DFT results

| formula | symmetry | case | theory | result | expt. |
|---|---|---|---|---|---|
| double perovskite NiMnIn2O6 | - | - | r2SCAN+U | maximum magnetic moment on an individual atom 2.74 μ_B; magnetisation μ0M 0.56 T; FM stabilisation energy against the most favourable competing order 9 meV per magnetic atom | ordered moment 3 μB (for Mn, 1.5 K, neutron powder diffraction) |
| ThAsTe2 | Cmcm | - | r2SCAN+rVV10 | shear modulus 29 GPa; modulus of elasticity 74 GPa | - |
| orthorhombic OsS2 (osmium disulfide) | Pnnm | - | DFT (r2SCAN) | calculated E_gap 0.27 eV | OsS2 (Pa-3): optical gap 2.0 eV (300 K, direct) |
| hexagonal B2 Sc2 Se1 | P-6m2 | - | DFT (r2SCAN) | formation energy per atom -1.15 eV atom⁻¹ | - |
| cubic O3 Rb2 Sn2 | I213 | carriers: holes | full matrix elements in PBEsol, on HSE06's bands | μp (full-matrix-element calculation) 120 cm² V⁻¹ s⁻¹ | - |
| orthorhombic Cs1 Ga2 K1 O4 | Pbca | - | r2SCAN+rVV10 | V/N 16.4 A^3/atom | - |
| trigonal Cl2 N6 Zr7 | P-3m1 | - | DFT (r2SCAN) | theoretical density 6.26 g/cm^3; formation energy with respect to competing phases 38 meV atom⁻¹; cohesive energy 6.66 eV atom⁻¹; density of states at the Fermi level 0.35 per eV per atom | - |
| Sc6IrO12 | R-3 | - | r2SCAN, at 300 K with vibrations | V(300 K) from r2SCAN with phonon contributions 11.43 A^3/atom | - |